DFT results

Formula  Space group  Case  Method  Remark  Result  measured
TaCo3 intermetallic  Fmmm  -  r2SCAN  -  density 12.27 g/cc; average nearest-neighbor distance 2.550 Å; mean nearest-neighbour (NN) distance of cobalt for a coordination number of 12 2.578 Å  TaCo3 (α, Cu3Au type, Pm-3m): density 12.25 g/cm³ (X-ray density, metastable phase, X-ray diffraction)
Li2AcGaSe3S  Cm  -  PBEsol  -  incompressibility 52 GPa  -
magnesium mercury zinc telluride MgHgZn2Te4  I-42m  -  r2SCAN  -  formation enthalpy -0.58 eV atom⁻¹  -
GaBNAs  Pmc21  -  HSE06  -  computed minimum direct energy gap 0.592 eV  -
RhAl3  Pm-3n  -  PBEsol  -  lowest optical-branch frequency at the BZ center (negative for an imaginary mode) 124.5 1/cm; λep 0.136; electronic mean free path at T = 300 K 19.34 nm  -
HfTeSe  C2/m  -  optB88-vdW  without LO-TO splitting  highest Γ-point phonon frequency 201 1/cm  -
Eu4SSe2Te  Cmmm  -  PBEsol  without LO-TO splitting  highest Γ-point phonon frequency 216 1/cm  -
ordered In0.5Ga0.5Te  P4/mmm  at 3 GPa  MVS  -  mean density of states in a window of roughly ±0.2 eV centred on EF 0.388 states/eV per atom  -
In2AlAs2Sb  I-4m2  -  PBEsol  -  formation enthalpy -0.19 eV atom⁻¹  -
4H-gallium selenide  -  [1-100] axis strained uniaxially by -2%  rVV10  -  lowest optical-branch frequency at the BZ center (negative for an imaginary mode) 11.80 1/cm  -
ZnGa2GeN4  Pm  in the ZnAl2GeN4 lattice  r2SCAN  -  static dielectric constant ε0 9.6  -
silver indium zirconium telluride AgInZrTe3  P21/m  -  PBEsol  -  incompressibility 33 GPa  -
skippenite (Bi2Se2Te)  R-3m  -  DD-r²SCANH  -  computed band gap Eg 1.21 eV  Bi2Se2Te (alloy, R-3m): band gap 0.25 eV (ARPES at 10-80 K)
ordered Zr0.5Ti0.5N  Pmmn  -  r2SCAN  -  formation enthalpy -1.93 eV atom⁻¹  -
Ba2Cu  P-3m1  -  LDA  -  mean density of states in a window of roughly ±0.2 eV centred on EF 0.907 states/eV per atom; average Fermi velocity 3.835 10⁵ m/s  -
Gd2CN2O2  P-3m1  -  PBEsol  -  maximum local spin moment 6.773 μB  -
zirconium titanium silicide ZrTi2Si2  P4/mbm  -  PBEsol  -  mean density of states in a window of roughly ±0.2 eV centred on EF 0.751 states/eV per atom; Hill shear modulus 99.76 GPa; Young's modulus E in the Hill approximation 243.8 GPa; elastic stiffness constant C11 322.3 GPa; elastic stiffness constant C12 64.05 GPa; elastic stiffness constant C13 88.29 GPa  -
Li2H4O2BrI  Pmm2  [001] axis strained uniaxially by +0.5%  PBEsol  without LO-TO splitting  highest Γ-point phonon frequency 3363 1/cm  -
GaAl3N3P  Amm2  -  PBEsol  -  Hill shear modulus 80.86 GPa; Young's modulus E in the Hill approximation 205.5 GPa; ν (Hill average) 0.271; Vickers hardness HV from an empirical formula 12.21 GPa; longitudinal sound speed in the polycrystalline material 8.407 km/s; aggregate shear-wave velocity VS 4.712 km/s  -
iron nickel telluride FeNi2Te4  C2/m  (001) plane strained biaxially by +3%, remaining dimensions unchanged  r2SCAN  without LO-TO splitting  highest Γ-point phonon frequency 200 1/cm  -
rubidium rhodium selenide RbRhSe2  R3m  -  PBEsol+DMFT  -  computed band gap Eg 1.18 eV  -
sodium lutetium ruthenium hydride NaLuRuH6  F-43m  +4.5% shear, axes [110] and [001]  r2SCAN  -  lowest optical-branch frequency at the BZ center (negative for an imaginary mode) 126.9 1/cm; direction-averaged optical dielectric constant 4.983; direction-averaged n(0) 2.232  -
Ca2Zn4S2TeSe3  C2  -  HSE06  -  computed band gap Eg 2.27 eV  -
Pt3Cd  P-6m2  -  r2SCAN  -  electrical resistivity at 300 K 17.0 μΩ cm  -